Calculated properties

Formula; Symmetry; System; Method; Calculated minimum direct energy gap [eV]; experimental value
LaTaO4; Cmc21; -; vdW-DF; 3.429; -
hexagonal ZnTe; P63mc, #186; -; DD-RSH-CAM; 2.479; ZnTe (P63mc): band gap 2.3 eV (nanostructure, micro-photoluminescence of single nanowires at room temperature)
zinc-blende InP; -; -2.25% biaxial strain in (110), no Poisson relaxation; r2SCAN+D3(BJ); 1.199; unstrained InP (zinc blende, F-43m): band gap 1.34 eV (300 K)
ottemannite Sn2S3; Pnma; -1.5% biaxial strain in the (001) plane; HSE06; 1.403; -
SeTe2; P1; +1% biaxial strain in the (001) plane; LDA; 0.621; -
Be2CdS2Se; Cmc21, #36; -; HSE06; 3.721; -
AlBN2; P-4m2; at 4 GPa; DD-RSH-CAM; 5.323; -
KBaBO3; C2/m, #12; -; HSE06; 5.253; -
Cs2LiInF6; P-3m1, #164; -; DSH; 11.57; -
InBiO4; C2/c, #15; -; HSE06; 1.126; -
NiAs-type MgSe; P63/mmc; -; PBEsol+D4; 2.489; MgSe (zinc blende, F-43m): band gap 4.05 eV (300 K)
ScInAlN3; P3m1, #156; -; HSE12; 3.906; -